compound	symmetry	system	measured	functional	remark	calculated band gap [eV]
In3P2As	Pmm2	(001) biaxial strain, ε = +2%	-	rev-vdW-DF2	-	0.0
cubic calcium titanate	-	-	CaTiO3 (Pnma): band gap = 3.62 eV	DFT (PBE)	doubtful	1.9
ScBi2GaO6	R3	-	-	DFT (LDA)	-	3.0
PbSrTi2O6	P4mm	-	Pb0.5Sr0.5TiO3 (alloy): optical gap = 3.55 eV (film)	DFT (PBE)	-	1.9
cubic perovskite BaMoO3	Pm-3m	2 GPa	-	DFT (PBE)	-	0.0
ordered ZnS0.5Se0.5	P3m1	+1% strain applied along the [0001] axis	-	PW91	-	1.4
SnWO5	I4mm	-	-	DFT (LDA)	-	1.9
thortveitite (scandium disilicate)	C2/m	-	-	DFT (PBE)	-	4.4
indium niobate (InNbO4)	Pban	-	-	DFT (PBE)	-	2.2
HfSSe	P3m1	-	-	rev-vdW-DF2	-	0.7
AgTaO3	R-3c	+4.5% uniaxial strain along [1-100], other dimensions held	-	DFT (PBEsol)	-	1.7
cubic cadmium fluoride	-	-	band gap = 7.8 eV (an indirect gap, at an unstated temperature)	BLYP	-	2.8